First-principles data

CdAs (Pbca, no. 61) by r²SCAN -> shear modulus 26 GPa, modulus of elasticity 69 GPa
ZrWS5 (Cmcm, no. 63) by r²SCAN+rVV10 -> ΔH_f -0.94 eV/atom
HoOCl (Pmmn, no. 59) by r²SCAN+rVV10 -> ρ 5.66 g/cm³, signed distance to the hull of all other phases (positive above) 91 meV atom⁻¹
BiIr2O6 (P-31m, no. 162) by r²SCAN -> average volume per atom 12.8 Å3/atom
KTlBr4 (Pnma, no. 62) by r²SCAN+rVV10 -> ΔH_f -1.04 eV/atom
YNi2 (P6_3/mmc, no. 194), (10-10) slab, NM calculation by r²SCAN -> E_surf 1.43 J m⁻²
Hf2WO7 (P2_1, no. 4) by r²SCAN+rVV10 -> ρ 9.04 g/cm³, signed distance to the hull of all other phases (positive above) 148 meV atom⁻¹, cohesive energy of the solid 7.27 eV/atom
BaCaGe2O6 (P-1), no spin by r²SCAN -> ΔH_f -2.52 eV/atom
KAuSe2 (P4/mbm, no. 127) by r²SCAN+rVV10 -> ρ 6.09 g/cm³, signed distance to the hull of all other phases (positive above) -54 meV atom⁻¹, cohesive energy of the solid 3.22 eV/atom
MgBe(SeO4)2 (P-4, no. 81), (100) slab by r²SCAN -> E_surf 0.48 J m⁻²
MgGa2O2 (P3m1, no. 156) by r²SCAN -> ρ 5.25 g/cm³, signed distance to the hull of all other phases (positive above) 136 meV atom⁻¹, cohesive energy of the solid 4.39 eV/atom, density of states at the Fermi level 0.09 per eV per atom
ScGeSeF5 (Imma) by r²SCAN+rVV10 -> bulk modulus K 50 GPa
Co2TiSi (P6_3/mmc, no. 194) by r²SCAN -> bulk modulus K 184 GPa
Li2Ag5F12 (P-1) by HSE -> calculated min. direct gap 2.80 eV
VBSeS3 (P-1, no. 2) by r²SCAN+rVV10 -> average volume per atom 19.7 Å3/atom
BeO (Pnma) by r²SCAN -> average volume per atom 7.7 Å3/atom [lab value: BeO (P63mc): volume = 6.90 Å³/atom (diffraction)]
HgBe4Se5 (Pna21) by r²SCAN+rVV10 -> ρ 5.54 g/cm³, signed distance to the hull of all other phases (positive above) 33 meV atom⁻¹, cohesive energy of the solid 3.75 eV/atom
Ti8C2N3 (C2/m, no. 12) by r²SCAN -> shear modulus 111 GPa, modulus of elasticity 278 GPa
TiWN2 (P6_3/mmc, no. 194), (10-13) slab by r²SCAN -> E_surf 1.43 J m⁻²
Ba2CrRuO6 (P-3m1, no. 164) by r²SCAN -> ΔH_f -2.42 eV/atom
VMn3C (Pm-3m, no. 221), j: 0.85, double counting: fixed, bands: r2scan, kelvin: 600 by r²SCAN+DMFT at 600 K with J = 0.85 eV and a fixed double counting -> proportion of states on the magnetic ions at the poorer edge of the DMFT band gap, defined as 0 if the gap is absent or set by a broad band 0.00 %
V3Mn4Ga (R-3m) by r²SCAN -> ρ 6.76 g/cm³, signed distance to the hull of all other phases (positive above) -11 meV atom⁻¹, cohesive energy of the solid 4.00 eV/atom, density of states at the Fermi level 0.49 per eV per atom
Te4S2 (C2/m, no. 12) by r²SCAN+rVV10 -> average volume per atom 31.7 Å3/atom
BaSr2O3 (P-3m1) by diffusion Monte Carlo on cohesion (with LDA's fixed nodes, against r²SCAN) -> DMC correction to the cohesive energy -0.10 eV/atom
Mg2Cd3S5 (C2/m, no. 12) by r²SCAN+rVV10 -> bulk modulus K 84 GPa
Mn2HgCd (P4/mmm, no. 123) by r²SCAN -> ΔH_f 0.04 eV/atom
HfNbSi2 (Pc, no. 7) by r²SCAN -> average volume per atom 16.3 Å3/atom
Co5Al2Te3 (P6_3/mmc, no. 194) by r²SCAN+rVV10 -> ΔH_f -0.12 eV/atom
TaMo2Mn4B4 (I4/mmm, no. 139) by a learned potential, on a structure that the potential relaxed and DFT didn't -> V_MLIP (MLIP-relaxed geometry, not DFT-relaxed) 10.42 Å3/atom, formation energy from a machine-learning potential on its own relaxed structure without DFT relaxation -0.312 eV/atom, ML-potential decomposition energy (negative if stable, structure relaxed by the potential and not by DFT) 141 meV atom⁻¹
TiSbO2 (C2/c, no. 15) by r²SCAN+U -> ΔH_f -2.42 eV/atom
TiSn2As4 (P3m1, no. 156) by r²SCAN+rVV10 -> net magnetization 0.00 μ_B/atom
IrSbTe4 (P63/mmc) by r²SCAN+rVV10 -> ρ 7.45 g/cm³, signed distance to the hull of all other phases (positive above) 219 meV atom⁻¹, cohesive energy of the solid 3.43 eV/atom, density of states at the Fermi level 0.73 per eV per atom